Calculated properties

compound & symmetry & lab value & method & remark & formation energy [eV/atom] \\
\hline
MgLaAgAu & R3m & - & HSE06 & doubtful: it includes the strain energy of another functional's geometry & -0.5 \\
SrScGa & P4/nmm & - & HSE06 & doubtful: it includes the strain energy of another functional's geometry & -0.4 \\
CaScCu$_{2}$Ge$_{2}$ & P$\bar{3}$m1 & - & r2SCAN-L & - & -0.6 \\
KLu$_{2}$NbO$_{6}$ & R3 & - & r2SCAN+D3(BJ) & doubtful: it includes the strain energy of another functional's geometry & -3.3 \\
Ir$_{2}$CdGa & P4/mmm & - & mBEEF & - & -0.1 \\
ZrHfIr$_{6}$ & P4/mmm & - & r2SCAN & - & -0.8 \\
ZnN$_{2}$ & C2/m & - & r2SCAN & - & 0.3 \\
AgSnSeF & P4/nmm & - & PBEsol & - & -0.9 \\
lithium niobate-type zinc metagermanate & - & - & r2SCAN+D3(BJ) & - & -1.8 \\
MoV2C2 & R-3m & - & HSE06 & - & -0.4 \\
LaNi$_{3}$Rh$_{2}$ & Cmmm & - & MACE-MPA-0 (machine-learned potential) & - & -0.4 \\
Ta$_{3}$Ti$_{2}$ & I4/mmm & - & PBEsol & - & 0.1 \\
Ti$_{2}$MoC$_{2}$Si & P3m1 & - & PBEsol & - & -0.7 \\
Hf$_{2}$CuSn & P4/mmm & - & HSE06 & - & -0.2 \\
Ti$_{2}$Co$_{2}$Al & Immm & - & PBEsol & - & -0.5 \\
Na2PtS2 & Immm & - & WC & - & -0.9 \\
CaS3 & Aea2 & - & HSE06 & - & -1.0 \\
Ga$_{4}$Al$_{3}$NP$_{6}$ & R3m & - & HSE06 & - & -0.5 \\
B3PAsSb & Cm & - & r2SCAN+rVV10 & doubtful: it includes the strain energy of another functional's geometry & 0.0 \\
scheelite-type barium tungstate & - & formation enthalpy = -402 kcal/mol (298 K) & r2SCAN & - & -2.9 \\
RbKAu$_{2}$SeS & Amm2 & - & PBEsol & - & -0.7 \\
RbAuSeS & Pmc2$_{1}$ & - & SevenNet-l3i5 (machine-learned potential) & - & -0.6 \\
KRbNa$_{2}$S$_{2}$ & P4mm & - & MS2 & - & -1.2 \\
LaGa$_{6}$Si & P4/mmm & - & PBEsol & - & -0.3 \\
Mg2ZrPt3 & P4/mmm & - & PBEsol & - & -0.9 \\
Ba$_{2}$S$_{3}$ & Cmc2$_{1}$ & - & SevenNet-l3i5 (machine-learned potential) & - & -1.6 \\
Zr2Al3 & Fdd2 & formation enthalpy = -298 kJ/mol, or -0.6177 eV/atom (orthorhombic Al3Zr2 type (oF40), 298 K, solution calorimetry in liquid Al) & r2SCAN & - & -0.6 \\
TiMoGe$_{4}$ & F222 & - & LDA & - & -0.4 \\
MnHfF$_{6}$ & Fm$\bar{3}$m & - & TPSS & - & -3.3 \\
Cs2CaMg2S4 & C2/m & - & r2SCAN & - & -1.8 \\
Al$_{6}$As$_{5}$N & P31m & - & rMS-RPBEl & doubtful: it includes the strain energy of another functional's geometry & -0.6 \\
IrRe$_{3}$ & Pm$\bar{3}$m & - & r2SCAN & - & -0.1 \\